Calculated properties

With r²SCAN, we obtain for Al$_6$PSb$_5$ in Pmm2, orthorhombic a density of 3.994 g/cm³, a mean distance to the nearest neighbour of 2.574 Å, a lattice constant a of 4.283 Å, a lattice constant b of 12.88 Å, a lattice constant c of 6.040 Å and a mean distance from the Al site to its 4 nearest neighbours of 2.626 Å.
Experimentally, unstrained Ba2GeSe4 (P21/m) has a volume of 30.72 Å³/atom (diffraction). Calculations on Ba$_2$GeSe$_4$ in Ama2, orthorhombic ((001) biaxial strain, ε = -2.4%) with PET-OMAD-S (machine-learned potential) yield a volume of 30.5 Å³ per atom.
With PET-OMat-S (machine-learned potential), we obtain for MgZn$_4$S$_4$Se in R3m, rhombohedral a lowest optical phonon at the zone centre (negative if imaginary) of 42.45 cm⁻¹.
With PET-MAD-S 1.6+D3(BJ) (machine-learned potential), we obtain for Hg$_2$AsI$_2$ in P$\bar{1}$, triclinic a volume of 33.2 Å³ per atom.
Calculations on AgCu$_2$Pt in Ama2, orthorhombic with SCAN yield a density of states within about 0.2 eV of the Fermi level of 0.334 states/eV per atom.
Calculations on TiMo$_3$ in P4/mmm, tetragonal with PET-OMAD-S (machine-learned potential) yield a bulk modulus of 213 GPa.
Calculations on Sn$_3$NbGa$_2$N$_2$ in P3m1, trigonal with r²SCAN yield a volume of 19.4 Å³ per atom.
Calculations on PGaO$_2$S in P4mm, tetragonal with r2SCAN+rVV10 yield a hole mass (harmonic mean over directions) of 0.533 m_e.
Calculations on Sr$_2$SnO$_2$SeS in Cm, monoclinic with SCAN0 yield a computed smallest direct gap of 4.121 eV.
Calculations on ScHgZnAl in F$\bar{4}$3m, cubic with TM yield a volume of 17.9 Å³ per atom.
With r²SCAN, we obtain for TlCu$_3$O$_2$ in P$\bar{3}$m1, trigonal (remark: doubtful: it relaxed to a cell whose proportions differ from the given one's by over 8%) a computed smallest direct gap of 0.964 eV.
With PET-OMat-S (machine-learned potential), we obtain for Sc2ZrTe4 in Cmmm (remark: without LO-TO splitting) a highest zone-center phonon of 224 cm⁻¹.